Calculated properties

With PBEsol0, we obtain for cubic As3B4N (space group P-43m, No. 215) an energy of mixing from BN and BAs in the F-43m structure of 481.4 meV/atom. With BLYP, we obtain for cubic magnesium orthogermanate (space group Fd-3m, No. 227) (+3% [001] uniaxial strain, lateral dimensions fixed) (remark: without LO-TO splitting) a highest zone-center phonon of 674 cm-1. When unstrained Mg2GeO4 (Fd-3m) is measured, the highest zone-centre phonon is 777 cm⁻¹ (powder, Raman). Calculations on hexagonal GaNi2Sb (space group P-6m2, No. 187) with HSE06 yield a volume of 15.4 Å³/atom. With HSE12+SOC, we obtain for monoclinic H8PdPtSr2 (space group C2/m, No. 12) an electron effective mass of 0.32 m_e. Calculations on RbBa2O6At (space group R-3) with BEEF-vdW (remark: without LO-TO splitting) yield a highest zone-center phonon of 602 cm-1. With rVV10, we obtain for monoclinic PtSe3TaTe (space group Cm, No. 8) ((100)-plane biaxial strain: -3.6%, cell clamped out of plane) (remark: without LO-TO splitting) a highest zone-center phonon of 250 cm-1. With AM05, we obtain for full-Heusler AlCo2Mn a lowest optical phonon at the zone centre (negative if imaginary) of 248.6 cm⁻¹. With r2SCAN+SOC, we obtain for BaTi2N3 (space group Immm) a volume of 13.4 Å³/atom. Calculations on orthorhombic AuC2Ca (space group Amm2, No. 38) (constrained to the CaNiC2 lattice) with rev-vdW-DF2 yield a density of states within about 0.2 eV of the Fermi level of 0.190 states/eV per atom and a mean Fermi velocity of 5.688 10⁵ m/s. Calculations on Sc2CdO4 (space group R3m) with MACE-MPA-0 (machine-learned potential) yield a formation energy of -2.87 eV/atom. Calculations on Pb4CdTe2Se3 (space group Cm) with r2SCAN yield a formation energy of -0.58 eV/atom. Calculations on tetragonal ClSbSr4Te2 (space group I4/mmm, No. 139) ((100)-plane biaxial strain: +2.4%, cell clamped out of plane) with r2SCAN yield a lowest optical phonon at the zone centre (negative if imaginary) of -31.33 cm⁻¹, a mean electronic relative permittivity of 5.318 and a long-wavelength refractive index (mean over directions) of 2.306.